DFT results

| Crystal | Symmetry | System | Functional | Remark | Result | measured |
|---|---|---|---|---|---|---|
| Ba2CuNiGe6 | Amm2 | - | DFT (LDA) | - | density of states within about 0.2 eV of the Fermi level 0.340 states/eV per atom | - |
| trigonal In$_{2}$NP | P3m1 | external pressure of 1 GPa | DFT (r2SCAN) | - | volume 20.1 Å³ per atom | - |
| CaPb2Br5Cl | Cm | - | SCAN+rVV10 | doubtful: it includes the strain energy of another functional's geometry | formation energy -1.63 eV per atom | - |
| tetragonal Hf$_{3}$Si$_{2}$ | P4/mbm | +1% (001) biaxial strain | MS-PBEl | - | computed band gap 0.00 eV | - |
| tetragonal ordered Zr$_{0.5}$Ti$_{0.5}$O$_{2}$ | I4$_{1}$md | - | TPSSh | - | computed band gap 3.35 eV | Zr0.5Ti0.5O2 (alloy, Pbcn): band gap = 3.65 eV (diffuse reflectance at room temperature) |
| trigonal ordered WS$_{1.25}$Se$_{0.75}$ | P3m1 | external pressure of 0.5 GPa | HISS+SOC | - | computed smallest direct gap 0.712 eV | - |
| RbAlSbH | P3m1 | - | DFT (PBEsol) | - | volume 26.1 Å³ per atom | - |
| NaLa2InTe4 | P2/m | - | MACE-MPA-0 (machine-learned potential) | without LO-TO splitting | highest zone-center phonon frequency 139 cm⁻¹ | - |
| Na2SrCdCl6 | Fm-3m | - | DFT (PBEsol) | - | mean electron effective mass 0.43 electron masses | - |
| m-HfO$_{2}$ | - | external pressure of 6 GPa | DFT (r2SCAN) | - | elastic Debye temperature 488.0 K | HfO2 (P21/c) at ambient pressure: Debye temperature = 484 K (polycrystal, from elastic constants, from sonic-resonance elastic moduli) |
| NaHF2 | Pnnm | - | r2SCAN+D3(BJ)-ATM | - | mean electronic relative permittivity 1.746; long-wavelength refractive index (mean over directions) 1.321 | NaHF2 (R-3m): refractive index = 1.26 (at 589 nm, middle principal value) |
| Sr4PbTeSe4 | I4/m | - | DFT (r2SCAN) | doubtful | mean electron effective mass 0.18 electron masses | - |
| orthorhombic Be$_{4}$MgS$_{2}$Se$_{3}$ | Imm2 | at the lattice parameters of CdBe$_{4}$S$_{2}$Se$_{3}$ | DFT (r2SCAN) | - | lowest optical phonon at the zone centre (negative if imaginary) 66.91 cm⁻¹; mean electronic relative permittivity 5.088; long-wavelength refractive index (mean over directions) 2.256 | - |
| tetragonal AlZn$_{2}$SrGe | I4mm | - | HISS | - | lowest optical phonon at the zone centre (negative if imaginary) 82.65 cm⁻¹ | - |
| WSTe | F-43m | - | DFT (PBEsol) | - | volume 21.8 Å³ per atom | - |
| SrScS2Cl | C2/m | - | DD-r2SCANH | - | computed band gap 3.79 eV | - |
| tetragonal GaAgZr | I4mm | - | MACE-MPA-0 (machine-learned potential) | - | shear modulus (Hill average) 37.63 GPa; Young's modulus (Hill average) 100.4 GPa; elastic constant C11 132.9 GPa; elastic constant C12 85.17 GPa; elastic constant C13 85.04 GPa; elastic constant C33 134.2 GPa | - |
| Al4P3Sb | I-42m | - | DFT (r2SCAN) | - | computed band gap 1.40 eV | - |
| rhombohedral AlInPSb | R3m | - | DFT (PBEsol) | - | formation energy -0.14 eV per atom | - |
| cubic InPdHfMg | F$\bar{4}$3m | - | DFT (PBEsol) | doubtful | mean Fermi velocity 5.894 10⁵ m/s | - |
| orthorhombic PtRuMoW | Pmmm | - | DFT (r2SCAN) | without LO-TO splitting | highest zone-center phonon frequency 209 cm⁻¹ | - |
| monoclinic Au$_{2}$AgNaSe$_{2}$ | C2/m | - | HISS | - | computed smallest direct gap 2.828 eV | - |
| hexagonal GaNi$_{2}$Sb | P$\bar{6}$m2 | - | PET-OMat-S (machine-learned potential) | - | lowest optical phonon at the zone centre (negative if imaginary) 137.8 cm⁻¹ | - |
| orthorhombic Th$_{2}$NiMgN$_{4}$ | Pmm2 | sheared by +4.5% between the [001] and [100] axes | DFT (r2SCAN) | - | computed band gap 0.00 eV | - |
| tetragonal RaAg$_{2}$SiS$_{4}$ | I$\bar{4}$2m | - | DD-RSH-CAM | - | computed band gap 2.60 eV | - |
| tetragonal Mg$_{2}$SiGeSb$_{4}$ | I$\bar{4}$ | - | AM05 | - | volume 30.8 Å³ per atom | - |
| trigonal ZrLa$_{2}$N$_{3}$ | P$\bar{3}$m1 | - | DFT (r2SCAN) | - | density of states within about 0.2 eV of the Fermi level 0.237 states/eV per atom; Drude plasma energy (mean over directions) 4.748 eV; Drude plasma energy (in the basal plane) 4.801 eV; Drude plasma energy (along c) 4.642 eV; resistivity times mean free path, ρλ (mean over directions) 17.08 10⁻¹⁶ Ω m²; resistivity times mean free path, ρλ (in the basal plane) 16.82 10⁻¹⁶ Ω m² | - |
| orthorhombic CrNi | Pmma | - | BEEF-vdW | - | density of states within about 0.2 eV of the Fermi level 1.152 states/eV per atom; mean Fermi velocity 2.081 10⁵ m/s | - |
| monoclinic MgLiCsS$_{2}$ | C2/m | - | hybrid DFT (HSE06) | without LO-TO splitting | highest zone-center phonon frequency 414 cm⁻¹ | - |
| Zr2SiGeO8 | I-4m2 | - | DFT (PBEsol) | without LO-TO splitting | highest zone-center phonon frequency 957 cm⁻¹ | - |
| trigonal Zn$_{2}$SiO$_{4}$ | P$\bar{3}$m1 | - | DFT (r2SCAN) | - | mean lattice thermal conductivity at 300 K 2.218 W/(m K); lattice thermal conductivity across the c axis at 300 K 1.715 W/(m K); mean lattice thermal conductivity at 300 K with a single isotope of each element 2.232 W/(m K) | - |
| tetragonal PdHfGe$_{2}$ | P4/mmm | - | DFT (PBEsol) | without LO-TO splitting | highest zone-center phonon frequency 210 cm⁻¹ | - |